When ordered AlP0.5As0.5 (space group No. 160) (biaxial ε∥ = +1.5%, (0001) plane) is calculated with RS-DDH, the calculated band gap is 2.07 eV.

When InAl2BN4 (space group No. 111) ((001)-plane biaxial strain: +3%, cell clamped out of plane) is calculated with HSE03, the calculated band gap is 2.65 eV.

When PdTl2Cl6 (space group No. 225) is calculated with PBEsol (remark: doubtful: two programs disagree under PBEsol), the calculated band gap is 0.91 eV.

When Cs2LiAlCl6 (space group No. 225) (at 1 GPa) is calculated with evGW0@r2SCAN, the calculated band gap is 7.22 eV.

We ran OFR2 on SnPbGe3Si3 (space group No. 6) (biaxial ε∥ = +1%, (001) plane) and found that its calculated band gap is 0.00 eV.

We ran HSE06 on ordered Hf0.5Ti0.5Mo (space group No. 123) and found that its calculated band gap is 0.00 eV.

When calcium telluride (CaTe) (space group No. 194) is calculated with HSEsol, the calculated band gap is 2.74 eV. In the lab, CaTe (Fm-3m) shows an optical gap of 4.1 eV.

We ran GW (G₀W₀@HSE06) on Cd2Si2P3Sb (space group C2) (on the lattice of Cd2Si2P3As) and found that its calculated band gap is 1.39 eV.

We ran HSE06 on Ta2WCB2 (space group No. 38) and found that its calculated band gap is 0.00 eV.

We ran HSE12s on W3MoRu2 (space group P4/mmm) and found that its calculated band gap is 0.00 eV.

When WRuNi2 (space group No. 65) is calculated with HSE06, the calculated band gap is 0.00 eV.

When SrMgAg2 (space group No. 166) is calculated with HISS, the calculated band gap is 0.00 eV.

When MgCdTeS (space group Pm) (+3.6% shear strain between [001] and [010]) is calculated with B1WC, the calculated band gap is 1.99 eV.

When KHg2InSe4 (space group I222) (+1.5% shear strain between [100] and [010]) is calculated with HSE06, the calculated band gap is 2.22 eV.

When silver metagermanate (Ag2GeO3) (space group No. 9) is calculated with PBEsol, the calculated band gap is 0.65 eV. In the lab, Ag2GeO3 (phase not stated) shows a band gap of 1.8 eV.

When Ba2BN2I (space group No. 166) is calculated with Hartree-Fock, the calculated band gap is 9.48 eV.